Benchmark for MgPdF6 (R-3)

Density. Calculations give 4.24 g/cm³ with r²SCAN, 4.54 g/cm³ with DFT-LDA, 3.89 g/cm³ with GGA-PBE, 4.38 g/cm³ with r²SCAN+rVV10, 4.02 g/cm³ with PBE0 and 4.15 g/cm³ with GGA-PBEsol. Experiment gives 4.21 g/cm³ (LiSbF6 type, X-ray).

Lattice constant a. Calculations give 4.978 Å with GGA-PBEsol and 4.953 Å with r²SCAN. Measurements give 4.98 Å (powder).

Volume. Calculations give 12.63 Å³/atom with PBE0, 12.24 Å³/atom with GGA-PBEsol, 13.04 Å³/atom with GGA-PBE, 11.68 Å³/atom with PET-MAD-S 1.6+D3(BJ) (machine-learned potential), 11.99 Å³/atom with optB88-vdW, 11.6 Å³/atom with r²SCAN+rVV10, 11.99 Å³/atom with r²SCAN, 11.79 Å³/atom with r²SCAN+D3(BJ)-ATM, 12.28 Å³/atom with PET-OMAD-S (machine-learned potential) and 11.2 Å³/atom with DFT-LDA. In the lab it is 12.06 Å³/atom (diffraction).

Lattice constant c. Calculations give 13.55 Å with r²SCAN and 13.5 Å with GGA-PBEsol. Experiment gives 13.48 Å.